Relaxed structures from a DFT study of interstitial Pd in As2Te3 (C2/m)

They can include metastable forms and reference structures, such as a clean host or a free molecule. Learned potentials proposed many of the starting structures, and made any amorphous part.

A periodic cell (As40PdTe60), relaxed in r2SCAN+rVV10:
101
Lattice="-14.6132 0 -0.0479 -6.4507 10.0542 -9.9761 -6.4507 -10.0542 -9.9761" pbc="T T T"
Te -14.812 0.029 -19.622
As -17.441 0.055 -18.525
Te -20.09 -0.142 -17.354
Te -12.657 -1.978 -17.058
Te -12.642 2.051 -17.066
Te -16.495 -1.973 -16.627
Te -23.744 0.029 -16.63
Te -16.412 2.066 -16.639
As -18.998 -2.067 -15.747
As -11.57 0.04 -15.555
As -11.577 -3.996 -15.539
As -11.555 4.044 -15.542
As -18.706 2.465 -15.393
Pd -19.508 0.285 -14.827
As -15.124 -3.977 -14.364
As -22.481 -2.017 -14.398
As -15.071 0.041 -14.367
As -22.415 2.003 -14.369
As -15.08 4.056 -14.346
Te -10.258 -6.013 -13.328
Te -17.546 -3.96 -13.311
Te -10.29 -1.993 -13.321
Te -10.256 2.054 -13.309
Te -17.534 4.093 -13.333
Te -10.198 6.051 -13.325
Te -17.446 -0.003 -13.197
Te -14.034 -5.989 -12.867
Te -21.359 -4.01 -12.905
Te -13.996 -1.983 -12.867
Te -21.372 -0.013 -12.857
Te -14.002 2.053 -12.861
Te -21.29 4.012 -12.884
Te -14.002 6.053 -12.839
As -9.322 -8.06 -11.351
As -16.641 -6.004 -11.415
As -9.333 -4.021 -11.396
As -9.401 0.008 -11.359
As -16.612 2.031 -11.356
As -9.309 4.039 -11.38
As -9.296 8.079 -11.358
As -16.577 -2.058 -11.328
As -16.607 6.101 -11.335
Te -11.878 -8.013 -10.315
Te -19.172 -5.998 -10.315
Te -11.871 -3.982 -10.315
Te -19.143 -1.997 -10.315
Te -11.889 0.045 -10.287
Te -19.161 2.022 -10.316
Te -11.834 4.041 -10.315
Te -19.167 6.059 -10.312
Te -11.847 8.06 -10.33
Te -15.669 -8.014 -9.677
Te -8.359 -5.995 -9.661
Te -8.366 -1.992 -9.663
Te -15.678 8.059 -9.659
Te -15.633 -4.041 -9.621
Te -15.657 0.044 -9.641
Te -8.359 2.016 -9.645
Te -15.658 4.076 -9.629
Te -8.348 6.056 -9.633
As -18.206 -7.999 -8.595
As -10.902 -5.977 -8.592
As -18.187 -4.013 -8.562
As -10.887 -1.985 -8.578
As -18.212 0.011 -8.573
As -10.875 2.059 -8.556
As -18.206 4.046 -8.587
As -10.888 6.08 -8.59
As -18.232 8.095 -8.57
Te -13.56 5.91 -7.271
Te -13.526 -5.939 -7.184
Te -13.512 -1.92 -7.159
Te -6.179 -3.995 -7.084
Te -6.188 0.011 -7.094
Te -13.502 2.009 -7.127
Te -6.209 4.043 -7.08
Te -17.284 -6.018 -6.653
Te -10.012 -3.98 -6.658
Te -17.282 -1.992 -6.65
Te -9.966 0.025 -6.621
Te -17.3 2.032 -6.641
Te -9.999 4.053 -6.617
Te -17.306 6.062 -6.643
As -12.475 -3.914 -5.682
As -12.473 4.042 -5.662
As -5.104 -1.994 -5.575
As -12.41 0.042 -5.605
As -5.123 2.041 -5.58
As -15.913 -4.018 -4.393
As -8.639 -1.979 -4.372
As -15.934 0.01 -4.393
As -8.66 2.044 -4.393
As -15.984 4.018 -4.424
Te -11.078 -1.988 -3.365
Te -11.094 2.044 -3.35
Te -3.762 0.014 -3.323
Te -14.842 -1.996 -2.896
Te -7.566 0.032 -2.879
Te -14.872 2.035 -2.905
As -10.199 0.043 -1.438
Te -12.729 0.034 -0.353

A periodic cell (As40PdTe60, charge +1, atomic moments summing to 0.7 μB), relaxed in r2SCAN+rVV10:
101
Lattice="-14.6132 0 -0.0479 -6.4507 10.0542 -9.9761 -6.4507 -10.0542 -9.9761" pbc="T T T"
Te -14.834 0.001 -19.65
As -17.365 0.008 -18.545
Te -12.673 -2.009 -17.096
Te -19.964 0.014 -17.08
Te -12.735 1.986 -17.14
Te -23.794 0.009 -16.66
Te -16.439 -2.02 -16.626
Te -16.44 1.978 -16.575
As -11.586 -4.016 -15.574
As -18.878 -2.026 -15.61
As -11.622 0.008 -15.592
As -11.761 4.02 -15.615
As -18.869 1.975 -15.541
As -22.451 -2.021 -14.414
As -22.454 1.993 -14.412
As -15.102 -4.034 -14.335
As -15.092 -0.015 -14.346
As -15.078 4.011 -14.347
Te -10.221 6.033 -13.37
Te -10.275 -6.026 -13.342
Te -17.547 -4.021 -13.345
Te -10.275 -2.009 -13.333
Te -17.542 -0.033 -13.318
Te -10.274 2.021 -13.329
Te -17.525 4.022 -13.35
Te -21.369 -4.026 -12.912
Te -21.369 -0.014 -12.911
Te -21.298 3.94 -12.858
Te -14.025 -6.03 -12.818
Te -14.032 -2.026 -12.82
Te -14.021 1.983 -12.822
Te -13.995 6.026 -12.845
As -9.355 -8.078 -11.409
As -16.651 -6.097 -11.407
As -9.339 -4.021 -11.404
As -16.656 -1.98 -11.401
As -9.357 0.017 -11.408
As -16.614 2.019 -11.393
As -9.346 4.014 -11.402
As -16.627 6.024 -11.418
As -9.348 8.024 -11.399
Te -19.209 -6.041 -10.376
Te -19.21 -2.003 -10.381
Te -19.192 2.021 -10.358
Te -19.174 6.025 -10.359
Te -11.879 -8.024 -10.287
Te -11.865 -4.006 -10.267
Te -11.877 -0.006 -10.277
Te -11.869 4.025 -10.322
Te -11.872 8.049 -10.32
Te -8.367 -6.035 -9.679
Te -8.364 -1.998 -9.687
Te -15.694 0.003 -9.657
Te -8.373 2.019 -9.675
Te -15.675 4.024 -9.665
Te -8.372 6.031 -9.67
Te -15.678 8.041 -9.662
Te -15.704 -8.04 -9.634
Te -15.689 -4.031 -9.586
As -18.305 -4.022 -8.68
As -18.254 0.043 -8.652
As -18.266 -8.052 -8.622
As -10.863 -6.005 -8.593
As -10.864 -1.989 -8.57
As -10.906 2.046 -8.573
As -18.229 4.038 -8.613
As -10.901 6.051 -8.583
As -18.237 8.056 -8.615
Te -6.288 -4.006 -7.165
Te -13.515 6.043 -7.151
Te -13.504 -5.955 -7.072
Te -13.5 -2.016 -7.057
Te -6.243 0.01 -7.129
Te -13.498 2.021 -7.103
Te -6.213 4.022 -7.111
Pd -15.487 -4.036 -6.799
Te -17.441 -6.068 -6.672
Te -17.344 -1.984 -6.695
Te -17.317 1.991 -6.688
Te -17.318 6.031 -6.69
Te -9.904 -4.019 -6.613
Te -9.95 0.038 -6.615
Te -9.984 4.04 -6.649
As -12.311 -3.992 -5.551
As -5.211 -2.034 -5.63
As -12.376 0.065 -5.574
As -5.141 2.012 -5.606
As -12.423 4.06 -5.632
As -8.624 -2.015 -4.387
As -15.983 -0.001 -4.43
As -8.633 2.007 -4.371
As -16 4.013 -4.438
As -15.846 -4.021 -4.302
Te -11.066 -1.995 -3.374
Te -3.807 -0.006 -3.355
Te -11.084 2.049 -3.346
Te -14.841 -1.944 -2.867
Te -7.563 0.009 -2.854
Te -14.914 2.017 -2.924
As -10.174 -0.021 -1.401
Te -12.743 -0.022 -0.395

A periodic cell (As20PdTe30, charge +1, atomic moments summing to 0.7 μB), relaxed in r2SCAN+rVV10:
51
Lattice="-0.8559 0 9.9521 7.3066 -10.0542 0.0239 7.3066 10.0542 0.0239" pbc="T T T"
Te 5.289 -6.011 0.306
Te 5.493 -2.108 0.388
Te 12.636 -0.09 0.42
Te 5.415 6.085 0.38
Te 5.54 2.116 0.476
As 2.916 2.097 1.267
As 9.92 3.881 1.363
As 10.202 -4.019 1.485
As 2.993 -1.921 1.457
As 10.091 -0.088 1.48
Te 7.449 -8.029 2.532
Te 7.43 -4.103 2.624
Te 7.348 -0.08 2.681
Te 7.405 4.016 2.709
Te 7.521 8.089 2.871
Te 10.807 -2.076 3.439
Te 3.656 0.052 3.431
Te 10.851 1.952 3.438
Te 3.624 3.969 3.361
Te 3.761 -3.955 3.644
As 8.401 -6.105 4.122
As 8.308 1.993 4.138
As 8.248 -2.074 4.218
As 1.102 0.146 4.157
As 8.61 6.402 4.641
As 5.367 -2.466 5.203
As 5.254 -6.204 5.745
As 12.53 0.021 5.748
As 5.263 6.002 5.697
As 5.666 2.132 5.849
Pd 4.074 -0.638 6.105
Te 3.095 1.931 6.529
Te 10.085 -4.126 6.616
Te 10.034 -0.004 6.613
Te 10.052 3.908 6.627
Te 1.927 -2.044 6.697
Te 6.191 -4.124 7.098
Te 6.548 0.055 7.191
Te 6.294 -8.144 7.287
Te 6.445 4.225 7.316
Te 6.102 8.042 7.259
As 3.394 -4.203 8.485
As 10.742 -1.985 8.521
As 3.726 4.138 8.598
As 3.98 0.044 8.746
As 10.927 1.938 8.661
Te 8.456 -6.042 9.525
Te 1.321 -0.082 9.494
Te 8.252 -2.05 9.649
Te 8.334 1.96 9.622
Te 8.29 6.017 9.74

A periodic cell (As40PdTe60, charge +1, atomic moments summing to 0.7 μB), relaxed in r2SCAN+rVV10:
101
Lattice="-14.6132 0 -0.0479 -6.4507 10.0542 -9.9761 -6.4507 -10.0542 -9.9761" pbc="T T T"
Te -14.788 -0.013 -19.647
As -17.339 0.022 -18.554
Te -12.699 2.09 -17.221
Te -19.935 0.037 -17.138
Te -12.646 -1.962 -17.031
Te -23.77 0.108 -16.678
Te -16.44 -2.024 -16.629
Te -16.399 1.997 -16.631
As -11.652 0.138 -15.692
As -11.577 4.031 -15.653
As -18.899 -1.985 -15.636
As -18.838 2.037 -15.616
As -11.494 -3.795 -15.354
As -22.098 -2.344 -14.86
As -15.166 -4.046 -14.423
As -15.12 0.022 -14.429
As -15.067 4.033 -14.394
As -22.067 2.159 -14.266
Pd -23.453 -0.578 -13.956
Te -17.608 -4.039 -13.39
Te -17.563 0.03 -13.407
Te -9.993 2.001 -13.387
Te -17.501 4.03 -13.373
Te -10.289 -6.102 -13.34
Te -10.83 -2.105 -13.282
Te -10.173 5.997 -13.336
Te -21.397 -4.093 -12.995
Te -14.059 -6.051 -12.916
Te -13.994 1.994 -12.905
Te -13.985 6.024 -12.878
Te -14.166 -2.033 -12.846
Te -21.066 0.176 -12.812
Te -21.195 4.215 -12.765
As -16.64 -6.035 -11.481
As -9.431 -4.071 -11.535
As -16.701 -2.007 -11.458
As -9.317 -8.074 -11.377
As -16.566 2.03 -11.436
As -16.597 6.014 -11.387
As -9.344 8.066 -11.419
As -9.249 4.076 -11.325
As -9.059 0.05 -11.242
Te -19.199 -6.013 -10.417
Te -19.245 -1.972 -10.351
Te -11.735 0.013 -10.392
Te -11.858 -8.053 -10.316
Te -11.902 -4.064 -10.311
Te -19.132 2.074 -10.341
Te -11.805 4.014 -10.342
Te -19.139 6.059 -10.312
Te -11.859 8.043 -10.319
Te -15.672 -8.027 -9.736
Te -8.371 -5.988 -9.748
Te -15.7 -4.013 -9.745
Te -8.316 -2.083 -9.69
Te -15.657 -0.035 -9.727
Te -15.642 3.995 -9.698
Te -15.655 8.061 -9.686
Te -8.327 6.07 -9.649
Te -8.271 2.054 -9.543
As -18.205 -7.962 -8.689
As -10.891 -6.012 -8.611
As -18.218 -4.024 -8.633
As -10.867 -2.001 -8.64
As -18.19 -0.043 -8.627
As -10.882 2.014 -8.583
As -18.272 3.97 -8.635
As -10.883 6.06 -8.595
As -18.19 8.125 -8.626
Te -13.467 -6.018 -7.171
Te -13.488 -2.012 -7.185
Te -6.213 -0.071 -7.173
Te -13.489 1.985 -7.195
Te -6.235 3.972 -7.22
Te -13.491 6.031 -7.188
Te -6.22 -4.027 -7.126
Te -17.311 -6.003 -6.772
Te -9.954 -4.027 -6.671
Te -17.308 -2.037 -6.717
Te -9.981 -0.027 -6.671
Te -17.343 2.001 -6.662
Te -9.999 4.005 -6.634
Te -17.229 6.131 -6.488
As -12.398 -4 -5.672
As -12.421 -0.02 -5.656
As -5.234 2.021 -5.72
As -12.453 4.013 -5.655
As -5.13 -2.014 -5.627
As -16.019 3.896 -4.477
As -15.868 -3.98 -4.38
As -8.643 -2.039 -4.409
As -15.975 -0.02 -4.442
As -8.678 1.981 -4.443
Te -11.082 -2.029 -3.395
Te -3.798 -0.019 -3.358
Te -11.113 1.984 -3.4
Te -14.859 -1.963 -2.903
Te -7.584 -0.012 -2.911
Te -14.89 1.969 -2.939
As -10.173 -0.012 -1.493
Te -12.713 -0.022 -0.394

A periodic cell (As40PdTe60, charge +1, atomic moments summing to 0.7 μB), relaxed in r2SCAN+rVV10:
101
Lattice="-14.6132 0 -0.0479 -6.4507 10.0542 -9.9761 -6.4507 -10.0542 -9.9761" pbc="T T T"
Te -14.842 0.049 -19.683
As -17.35 -0.025 -18.579
Te -12.645 -1.955 -17.152
Te -19.958 -0.033 -17.107
Te -12.643 1.983 -17.036
Te -16.4 -2.022 -16.609
Te -23.666 0.059 -16.594
Te -16.45 1.976 -16.625
As -11.689 -3.988 -15.628
As -18.839 -2.033 -15.589
As -11.552 -0.026 -15.572
As -18.891 1.984 -15.596
As -11.563 4.031 -15.59
As -22.552 -1.656 -14.724
As -15.092 -4.026 -14.41
As -22.419 2.144 -14.42
As -15.115 3.978 -14.376
As -15.07 -0.026 -14.336
Pd -8.852 -4.421 -13.621
Te -10.777 -6.172 -13.361
Te -17.555 -4.033 -13.408
Te -10.241 -2 -13.427
Te -17.526 -0.01 -13.344
Te -10.227 2.014 -13.297
Te -17.55 3.995 -13.344
Te -10.225 6.042 -13.307
Te -21.335 0.072 -13.025
Te -20.88 -4.035 -12.875
Te -14 -2.045 -12.871
Te -21.315 4.088 -12.879
Te -14.026 5.979 -12.874
Te -14.155 -6.056 -12.815
Te -14.02 1.986 -12.834
As -9.478 -8.099 -11.497
As -16.673 -6.01 -11.471
As -16.622 -1.973 -11.386
As -9.264 0.03 -11.394
As -16.615 1.973 -11.381
As -9.307 4.036 -11.391
As -16.605 5.989 -11.434
As -9.301 8.012 -11.373
As -9.188 -4.089 -11.114
Te -19.156 -1.989 -10.354
Te -11.927 -8.109 -10.283
Te -19.259 -6.065 -10.341
Te -11.794 -4.048 -10.339
Te -11.816 -0.015 -10.314
Te -19.184 2.015 -10.343
Te -11.835 4.015 -10.284
Te -19.151 6.051 -10.336
Te -11.842 8.004 -10.307
Te -15.674 -8.027 -9.718
Te -15.677 -4.041 -9.711
Te -15.658 -0.018 -9.668
Te -8.304 1.996 -9.691
Te -15.676 3.996 -9.66
Te -8.31 6.035 -9.654
Te -15.639 8.004 -9.697
Te -8.346 -6.149 -9.601
Te -8.264 -2.02 -9.622
As -18.229 -7.915 -8.691
As -18.224 -3.957 -8.641
As -10.894 -2.005 -8.572
As -10.859 2.021 -8.581
As -18.23 3.995 -8.605
As -18.177 8.005 -8.633
As -10.905 -6.097 -8.527
As -18.262 0.06 -8.534
As -10.853 6.031 -8.546
Te -6.226 -4.079 -7.159
Te -13.442 -2.047 -7.16
Te -6.247 -0.065 -7.225
Te -13.495 -6.05 -7.112
Te -13.437 1.989 -7.143
Te -6.224 4.014 -7.107
Te -13.455 6.021 -7.129
Te -17.289 -6.014 -6.675
Te -17.355 -2.018 -6.698
Te -17.292 2.048 -6.655
Te -9.907 3.988 -6.652
Te -9.971 -4.073 -6.632
Te -9.941 -0.041 -6.64
Te -17.339 5.971 -6.577
As -5.232 -2.005 -5.706
As -12.389 -4.039 -5.584
As -12.375 -0.014 -5.618
As -12.361 4.014 -5.629
As -5.047 2.157 -5.468
As -15.956 -3.984 -4.414
As -8.651 -2.056 -4.416
As -15.926 0.01 -4.404
As -8.684 1.964 -4.411
As -15.243 4.042 -4.402
Te -11.083 -2.047 -3.386
Te -3.783 -0.042 -3.383
Te -11.123 1.952 -3.384
Te -14.858 -1.992 -2.911
Te -7.568 -0.038 -2.916
Te -14.881 1.948 -2.802
As -10.14 -0.029 -1.426
Te -12.684 -0.032 -0.344

A periodic cell (As20PdTe30, charge +3, atomic moments summing to 0.7 μB), relaxed in r2SCAN+rVV10 with forces of up to 0.11 eV/Å left:
51
Lattice="-0.8559 0 9.9521 7.3066 -10.0542 0.0239 7.3066 10.0542 0.0239" pbc="T T T"
Te 5.422 -5.898 0.308
Te 5.283 -1.961 0.264
Te 12.683 0.041 0.439
Te 5.347 1.927 0.399
Te 5.446 5.96 0.483
As 2.758 -1.966 1.344
As 10.073 -0.032 1.333
As 2.781 1.983 1.369
As 10.244 -4.181 1.53
As 10.215 4.127 1.462
Te 7.396 -8.014 2.659
Te 7.411 8.042 2.739
Te 7.414 -4.017 2.768
Te 7.543 0.034 2.882
Te 7.563 4.024 2.86
Te 3.672 -3.916 3.31
Te 3.539 0.047 3.305
Te 11.119 1.998 3.433
Te 3.556 3.999 3.379
Te 11.077 -2.04 3.526
As 8.345 -6.059 4.237
As 8.534 -2.022 4.234
As 1.057 0.021 4.157
As 8.508 6.083 4.281
As 8.646 2.136 4.435
As 4.917 -6.326 5.371
As 5.119 -1.902 5.629
As 12.485 -0.182 5.741
As 5.389 2.062 5.753
As 5.406 6.054 5.791
Te 2.654 -1.943 6.544
Te 2.866 2.101 6.518
Te 9.865 3.972 6.535
Te 10.194 -4.066 6.678
Pd 8.299 -2.027 6.738
Te 10.022 0.028 6.735
Te 6.154 -8.051 6.98
Te 6.219 -3.87 6.994
Te 6.21 -0.025 7.247
Te 6.365 4.012 7.299
Te 6.352 8.028 7.29
As 3.573 -3.894 8.476
As 3.459 0.027 8.493
As 3.629 3.948 8.615
As 10.935 2.027 8.684
As 11.075 -2.105 8.782
Te 8.419 -2.106 9.522
Te 0.951 0.075 9.524
Te 8.395 -5.977 9.615
Te 8.373 6.009 9.589
Te 8.382 1.999 9.706

A periodic cell (As40PdTe60, charge +3, atomic moments summing to 0.7 μB), relaxed in r2SCAN+rVV10:
101
Lattice="-14.6132 0 -0.0479 -6.4507 10.0542 -9.9761 -6.4507 -10.0542 -9.9761" pbc="T T T"
Te -14.803 0.013 -19.636
As -17.331 0.019 -18.568
Te -12.684 -1.986 -17.08
Te -19.997 0.08 -17.128
Te -12.684 2.047 -17.09
Te -23.807 0.034 -16.654
Te -16.404 2.023 -16.594
Te -16.442 -2.015 -16.536
As -18.978 -1.999 -15.743
As -11.623 0.022 -15.556
As -18.847 2.046 -15.584
As -11.62 4.039 -15.56
As -11.601 -3.974 -15.538
As -22.545 -1.986 -14.457
As -15.126 -0.073 -14.367
As -22.383 2.043 -14.411
As -15.02 -4.011 -14.34
As -15.087 3.981 -14.336
Te -10.276 -6.045 -13.373
Te -10.226 2.053 -13.359
Te -17.478 -4.073 -13.268
Te -10.324 -1.982 -13.328
Te -17.57 0.113 -13.304
Te -17.521 4 -13.306
Te -10.25 6.036 -13.304
Pd -19.255 -1.988 -13.232
Te -21.258 -3.861 -13.023
Te -21.346 -0.041 -12.91
Te -21.333 4.01 -12.888
Te -13.971 -6.033 -12.821
Te -13.977 -2.015 -12.829
Te -14.018 1.959 -12.846
Te -14.022 6.01 -12.814
As -9.294 -8.06 -11.407
As -9.383 0.001 -11.354
As -9.301 4.017 -11.391
As -16.613 6.03 -11.387
As -9.317 8.012 -11.372
As -16.58 -6.134 -11.312
As -9.27 -3.979 -11.325
As -16.556 2.053 -11.273
As -16.449 -2.083 -11.228
Te -19.159 -6.019 -10.364
Te -19.143 -2.015 -10.407
Te -11.845 -8.03 -10.27
Te -11.799 -4.01 -10.298
Te -11.872 0.024 -10.272
Te -19.161 2.03 -10.309
Te -11.85 4.034 -10.286
Te -19.181 6.022 -10.318
Te -11.864 8.05 -10.285
Te -8.316 -6.016 -9.685
Te -15.657 -8.078 -9.596
Te -15.597 -4.049 -9.578
Te -8.347 -1.977 -9.649
Te -15.634 0.005 -9.582
Te -8.354 2.01 -9.644
Te -15.641 4.04 -9.607
Te -8.351 6.028 -9.638
Te -15.675 8.036 -9.633
As -18.269 -0.023 -8.66
As -18.266 -8.089 -8.61
As -10.862 -6.023 -8.555
As -18.188 -4.133 -8.557
As -18.247 4.084 -8.58
As -10.887 6.03 -8.588
As -18.246 8.064 -8.595
As -10.884 -1.976 -8.518
As -10.87 2.053 -8.539
Te -13.552 5.968 -7.155
Te -13.462 -5.989 -7.126
Te -6.188 -3.994 -7.128
Te -13.478 -1.988 -7.092
Te -6.168 0.04 -7.076
Te -13.496 2.013 -7.093
Te -6.185 4.036 -7.065
Te -17.333 -6.022 -6.678
Te -9.956 -3.999 -6.601
Te -17.286 -2.016 -6.634
Te -9.968 0.017 -6.599
Te -17.258 1.996 -6.584
Te -9.979 4.031 -6.608
Te -17.326 6.071 -6.648
As -12.398 -4.006 -5.594
As -5.114 -1.99 -5.584
As -12.415 0.016 -5.59
As -12.415 4.028 -5.595
As -5.106 2.067 -5.501
As -16.114 3.788 -4.65
As -15.981 -4.024 -4.417
As -8.618 -2.033 -4.36
As -16.02 -0.101 -4.444
As -8.61 2.008 -4.344
Te -11.055 -2.012 -3.322
Te -3.824 -0.024 -3.321
Te -11.057 2.042 -3.318
Te -14.933 1.98 -3.017
Te -14.899 -2.05 -2.906
Te -7.563 -0.003 -2.828
As -10.163 -0.041 -1.413
Te -12.74 -0.006 -0.385

A periodic cell (As40PdTe60, charge +3, atomic moments summing to 0.7 μB), relaxed in r2SCAN+rVV10:
101
Lattice="-14.6132 0 -0.0479 -6.4507 10.0542 -9.9761 -6.4507 -10.0542 -9.9761" pbc="T T T"
Te -14.798 -0.004 -19.667
As -17.321 0.018 -18.621
Te -12.687 -2.023 -17.127
Te -19.948 0.014 -17.078
Te -12.682 2.042 -17.143
Te -23.867 -0.007 -16.979
Te -16.404 2.008 -16.652
Te -16.412 -2.007 -16.647
As -11.611 0.011 -15.665
As -11.564 -3.957 -15.589
As -18.845 -2.016 -15.62
As -18.831 2.045 -15.619
As -11.562 3.986 -15.596
Pd -22.047 -0.017 -15.12
As -22.729 -2.32 -14.601
As -22.738 2.296 -14.612
As -15.103 -4.05 -14.485
As -15.094 -0.012 -14.46
As -15.093 4.025 -14.487
Te -17.514 -3.994 -13.407
Te -17.528 0.006 -13.383
Te -17.514 4.007 -13.428
Te -10.241 6.035 -13.363
Te -10.243 -6.041 -13.349
Te -10.391 -2.001 -13.32
Te -10.392 2.007 -13.314
Te -21.338 3.974 -13.067
Te -21.342 -4.005 -13.042
Te -14.025 -6.044 -12.931
Te -14.04 -2.022 -12.922
Te -14.036 1.999 -12.928
Te -14.02 6.021 -12.936
Te -21.109 -0.038 -12.687
As -16.607 -6.014 -11.515
As -16.547 -2.014 -11.502
As -16.538 1.984 -11.499
As -16.601 5.996 -11.526
As -9.324 -8.044 -11.43
As -9.356 -4.03 -11.424
As -9.076 -0.004 -11.442
As -9.348 4.013 -11.421
As -9.319 8.024 -11.433
Te -19.199 -5.942 -10.507
Te -19.198 5.935 -10.523
Te -19.15 -2.012 -10.404
Te -11.826 0.017 -10.362
Te -19.147 2.018 -10.413
Te -11.856 -8.044 -10.346
Te -11.857 -4.024 -10.343
Te -11.852 4.034 -10.346
Te -11.848 8.041 -10.341
Te -15.688 -8.042 -9.771
Te -15.627 -4.029 -9.752
Te -15.625 4.029 -9.763
Te -15.69 8.034 -9.77
Te -8.34 -6.001 -9.728
Te -8.325 -2.001 -9.694
Te -15.604 0.005 -9.732
Te -8.322 2.004 -9.696
Te -8.333 6.003 -9.732
As -18.278 8.001 -8.856
As -18.281 -8.008 -8.848
As -18.191 3.945 -8.763
As -18.186 -3.925 -8.741
As -10.893 -1.946 -8.653
As -18.139 0.019 -8.663
As -10.892 1.978 -8.656
As -10.876 -6.015 -8.622
As -10.867 6.049 -8.618
Te -13.476 -6.02 -7.176
Te -13.487 -1.988 -7.172
Te -6.176 0.008 -7.153
Te -13.485 2.033 -7.179
Te -13.476 6.055 -7.184
Te -6.15 -4.038 -7.116
Te -6.157 4.072 -7.138
Te -17.215 -6.093 -6.656
Te -9.955 -4.022 -6.679
Te -17.254 -2.018 -6.721
Te -9.977 0.002 -6.695
Te -17.268 2.023 -6.724
Te -9.953 4.023 -6.654
Te -17.222 6.094 -6.643
As -12.397 -3.995 -5.672
As -12.409 0.022 -5.665
As -5.097 2.038 -5.655
As -12.409 4.035 -5.673
As -5.08 -1.997 -5.639
As -15.965 -3.973 -4.47
As -8.63 -2.026 -4.474
As -15.947 -0.008 -4.45
As -8.635 2.012 -4.47
As -15.966 3.949 -4.445
Te -11.073 -2.014 -3.457
Te -3.772 0.003 -3.38
Te -11.074 2.023 -3.446
Te -14.867 -2.014 -2.954
Te -7.579 -0.014 -2.927
Te -14.863 1.994 -2.931
As -10.117 -0.009 -1.562
Te -12.741 -0.006 -0.517

A periodic cell (As20PdTe30), relaxed in r2SCAN+rVV10:
51
Lattice="-0.8559 0 9.9521 7.3066 -10.0542 0.0239 7.3066 10.0542 0.0239" pbc="T T T"
Te 5.458 -6.027 0.34
Te 5.265 -2.017 0.264
Te 5.393 2.03 0.29
Te 5.361 5.995 0.401
Te 12.661 -0.005 0.456
As 2.784 -2.038 1.406
As 10.13 -0.04 1.409
As 2.894 1.984 1.389
As 10.156 -4.054 1.471
As 10.277 3.998 1.493
Pd 7.458 -1.849 1.718
Te 7.193 0.508 2.728
Te 7.544 -8.055 2.837
Te 7.379 -4.276 2.802
Te 7.46 8.013 2.807
Te 7.613 4.047 2.884
Te 3.755 4.034 3.306
Te 3.738 -4.011 3.378
Te 3.681 0.022 3.371
Te 11.108 1.998 3.391
Te 10.819 -2.028 3.503
As 8.255 -2.041 4.058
As 1.212 -0.052 4.244
As 8.581 6.092 4.311
As 8.687 -6.187 4.36
As 8.679 2.084 4.36
As 5.302 -6.065 5.744
As 5.272 -2.009 5.734
As 12.735 0.01 5.832
As 5.264 2.03 5.761
As 5.401 6.022 5.788
Te 10.204 -3.981 6.577
Te 2.785 -2.013 6.55
Te 10.234 -0.026 6.592
Te 2.76 2.055 6.554
Te 10.121 3.974 6.612
Te 6.284 -4.02 7.209
Te 6.266 0.013 7.222
Te 6.357 -8.015 7.289
Te 6.298 3.993 7.297
Te 6.397 8.024 7.302
As 3.584 -4.11 8.526
As 3.572 0.024 8.531
As 10.888 1.959 8.546
As 3.505 4.061 8.487
As 11.014 -2.036 8.652
Te 8.346 -6.011 9.601
Te 8.403 -2.002 9.569
Te 1.051 -0.013 9.612
Te 8.417 2.009 9.616
Te 8.381 5.989 9.66
